First-principles data

Calculations on PtCu₂Al [P4/mmm] with HSE06 (remark: doubtful: it includes the strain energy of another functional's geometry) yield an enthalpy of formation of -0.55 eV/atom.
With r2SCAN, we obtain for Pd₅AuSn₃ [P6₃/mcm] a cell parameter a of 7.959 Å, a c of 5.628 Å, a ρ of 11.67 g/cm3, an average nearest-neighbour interatomic distance of 2.692 Å, a shortest Pd–neighbor distance in the first coordination shell of 2.635 Å and a longest Pd bond length in the first coordination shell of 3.122 Å.
Calculations on SrCaPd₂Sn₄Si₂ [C2] (on the lattice of SrCaPd2Ga4Si2) with HSEsol yield a DOS within ~0.2 eV of E_F of 0.310 states/eV per atom.
With OFR2, we obtain for TiSn3S4Te4 [C2] (+1.5% biaxial strain in the (100) plane) a DOS within ~0.4 eV of E_F of 0.391 states/eV per atom.
Calculations on MnAl [Pm3̄m] (+0.75% uniaxial strain along [111]) with PBEsol+DMFT yield a theoretical band gap E_g of 0.00 eV.
With LAK, we obtain for Ga3AlNAs3 [R3m] a cell volume per atom of 20.8 A^3/atom.
With optPBE-vdW, we obtain for WPSe₅ [C2/c] (remark: doubtful: it includes the strain energy of another functional's geometry) an enthalpy of formation of -0.02 eV/atom.
In experiments on unstrained ScVO4 (I41/amd), the volume is 11.79 Å³/atom (296 K, diffraction). With PBEsol, we obtain for zircon-type ScVO₄ (-1.2% uniaxial strain along [001]) a cell volume per atom of 11.6 A^3/atom.
With LDA, we obtain for Rh₈Cu [I4/mmm] (at 4 GPa) a DOS within ~0.2 eV of E_F of 1.658 states/eV per atom.
With r2SCAN, we obtain for LuScNi₂Ga₄ [Amm2] a cell volume per atom of 15.8 A^3/atom.
Calculations on BaAg₂SiO₃Se [Cmm2] with r2SCAN (remark: doubtful) yield a m_h* (harmonic average over directions) of 1.325 m_e.
Calculations on Na₂Ba₂UO₂S₄ [P1̄] (+1.2% uniaxial strain along [001]) with HSE06 yield a theoretical E_g (direct) of 2.763 eV and a m_h* (harmonic average over directions) of 1.744 m_e.